Computed values

According to PET-MAD-S 1.6 (machine-learned potential), Hf3Zr3TiN7 (I4mm) (-1.2% biaxial strain in the (100) plane) has a volume of 11.4 Å³ per atom.
At the HSE06@PBE level, orthorhombic Hf₃GeO₈ (Pmm2, orthorhombic) shows a calculated smallest direct gap of 3.639 eV.
According to PBE, monoclinic PtNiGeSi (Pm, monoclinic) has a volume of 14.6 Å³ per atom.
At the r²SCAN level, monoclinic Cu₂PdSn (P2₁/m, monoclinic) (-1% biaxial strain in the (001) plane) shows a density of states within about 0.2 eV of the Fermi level of 0.344 states/eV per atom, an energy relative to the unstrained cell of 1.550 meV/atom and a mean in-plane stress, positive in tension of -1.663 GPa.
In experiments on BaSnO3 (Pm-3m) at ambient pressure, the volume is 13.87 Å³/atom (diffraction). According to MACE-MPA-0 (machine-learned potential), cubic BaSnO3 (Pm-3m) (at 4 GPa) has a volume of 14.2 Å³ per atom.
Measurements on GaAs (cubic, F-43m) find a band gap of 1.42 eV (direct). According to HSE06, WZ GaAs has a calculated smallest direct gap of 0.967 eV.
In the lab, unstrained Te (P3121) shows a band gap of 0.33 eV. At the HSE06 level, trigonal Te (+1% uniaxial strain along [1-100]) shows a calculated band gap of 0.39 eV.
According to LDA, cubic LiCl (Fm3̄m, cubic) (at 3 GPa) has a hole mass (harmonic mean over directions) of 1.116 m_e.
At the SevenNet-l3i5 (machine-learned potential) level, cubic Ga₄Sb₃N (P4̄3m, cubic) shows a formation energy of 0.07 eV per atom.
Measurements on LiNbO3 (R-3) find a volume of 11.26 Å³/atom (diffraction). According to MACE-MPA-0 (machine-learned potential), ilmenite-type LiNbO₃ (R3̄, rhombohedral) has a volume of 11.7 Å³ per atom.
According to PBEsol, K2CuBiI6 (Fm-3m) has a lattice constant a of 11.63 Å, a density of 4.698 g/cm³ and a mean distance to the nearest neighbour of 3.065 Å.
At the PBEsol level, tetragonal InH₂F (P4/mmm, tetragonal) (-1.5% uniaxial strain along [001]) shows a volume of 15.0 Å³ per atom.
At the r²SCAN level, tetragonal Sr₂SnRuO₆ (P4/mmm, tetragonal) shows a net magnetic moment of 0.21 μB per atom.
At the PBEsol level, BiSi2NbO8 (I-4m2) (+2.25% uniaxial strain along [001]) shows a hole mass (harmonic mean over directions) of 0.517 m_e, an energy relative to the unstrained cell of 6.339 meV/atom and a uniaxial stress, positive in tension of 7.587 GPa.
At the PBE level, orthorhombic NaFeF₃ (Cmcm, orthorhombic) (+1% biaxial strain in the (010) plane) shows a longest distance from Na to its first shell of neighbours of 2.623 Å.
According to PBE, orthorhombic In₂Ga₂P₃Sb (Amm2, orthorhombic) (on the lattice of In2Ga2As3Sb) has a calculated band gap of 0.00 eV.